DFT (PBEsol) predicts that cubic Cr3Cu (space group Pm-3n, No. 223) has a density of 8.143 g/cm³, a mean distance to the nearest neighbour of 2.303 Å, a lattice constant a of 4.474 Å and a mean distance from Cu to its 12 nearest neighbours of 2.501 Å.
In experiments on Ta (P-421m), the volume is 18.34 Å³/atom (diffraction). DFT (r2SCAN) gives omega-tantalum a volume of 18.4 Å³/atom.
DFT (r2SCAN) gives trigonal Ru6Co4CuNi (space group P3m1, No. 156) (2 + 2 superlattice) a net moment of 0.67 μB/atom.
PET-OMat-S (machine-learned potential) predicts that orthorhombic CoCuPtAl2 (space group Pmn2_1, No. 31) (2 + 2 superlattice) has a shear modulus (Hill average) of 63.09 GPa, a Young's modulus (Hill average) of 165.5 GPa, a Poisson's ratio (Hill average) of 0.312, a longitudinal speed of sound in a polycrystal of 5.015 km/s, a transverse speed of sound in a polycrystal of 2.622 km/s and an elastic Debye temperature of 367.2 K.
EV93 predicts that monoclinic BeHgSiGeAs4 (space group P2, No. 3) (2 + 2 superlattice) has a theoretical band gap of 0.71 eV.
Stillinger-Weber (force field) predicts that rhombohedral CdZn5Se6 (space group R3, No. 146) has a volume of 23.5 Å³/atom.
RPA@r2SCAN gives tetragonal WIr2Ga (space group P4/mmm, No. 123) an energy of formation of -0.40 eV/atom.
r2SCAN+rVV10 gives tetragonal CrHfN2 (space group I4_1/amd, No. 141) a volume of 10.5 Å³/atom.
DFT (PBEsol) gives BaSrO2 (space group P-3m1) (2 + 2 superlattice) a volume of 18.2 Å³/atom.
PET-OMat-S (machine-learned potential) gives rhombohedral Sc2AsSb (space group R-3m, No. 166) a volume of 23.0 Å³/atom.
rMS-RPBEl predicts that TaTiSi (space group P4/nbm) (2 + 2 superlattice) has a density of states within about 0.4 eV of the Fermi level of 0.572 states/eV per atom.
DFT (PBEsol) gives cubic Sr2CuBi (space group Fm-3m, No. 225) an energy of formation of -0.46 eV/atom.
DFT (PBEsol) predicts that BaSr3In4As2P2 (space group Cm) (2 + 2 superlattice) has an energy of formation of -0.70 eV/atom.
r2SCAN-L predicts that an atomically thin sheet of GaAlSeS (two layers, turned 180°, Se over S) (remark: doubtful) has an electron affinity of 3.30 eV.
Experiment gives SrCeN2 (R-3m) a volume of 17.00 Å³/atom (diffraction). DFT (PBEsol) predicts that rhombohedral SrCeN2 (space group R-3m, No. 166) has a volume of 16.8 Å³/atom.
hybrid DFT (HSE06) predicts that hexagonal close-packed palladium has a density of states within about 0.4 eV of the Fermi level of 1.347 states/eV per atom.
DFT (LDA) gives orthorhombic MnCo3Ga2 (space group Cmmm, No. 65) a density of states within about 0.4 eV of the Fermi level of 0.715 states/eV per atom, a spin polarisation near the Fermi level of 36.89 % and a largest spin moment on one atom of 2.721 μB.
DFT (r2SCAN) predicts that Al2SbAs (space group P-6m2) (1 + 1 superlattice) has a density of states within about 0.4 eV of the Fermi level of 0.316 states/eV per atom.
SevenNet-l3i5 (machine-learned potential) gives monoclinic SrIrRhB2 (space group P2/c, No. 13) (2 + 2 superlattice) a shear modulus (Hill average) of 34.76 GPa, a Young's modulus (Hill average) of 96.57 GPa, a Poisson's ratio (Hill average) of 0.389, a longitudinal speed of sound in a polycrystal of 4.714 km/s, a transverse speed of sound in a polycrystal of 2.007 km/s and an elastic Debye temperature of 270.5 K.
rev-vdW-DF2 predicts that TiSeS (space group R-3m) (4 + 4 superlattice) has a density of states within about 0.4 eV of the Fermi level of 0.328 states/eV per atom.
PET-OMAD-S (machine-learned potential) gives monoclinic Cs2CAs2 (space group C2/m, No. 12) a bulk modulus of 11 GPa.
PET-MAD-S 1.6 (machine-learned potential) predicts that orthorhombic MoPtSi (space group Pnma, No. 62) has a bulk modulus of 238 GPa.
DFT (r2SCAN) gives orthorhombic LaYNi2Au (space group Amm2, No. 38) (1 + 1 superlattice) a volume of 20.2 Å³/atom.
DFT (LDA) predicts that cubic PdAl2 (space group Fm-3m, No. 225) has a density of states within about 0.4 eV of the Fermi level of 0.388 states/eV per atom.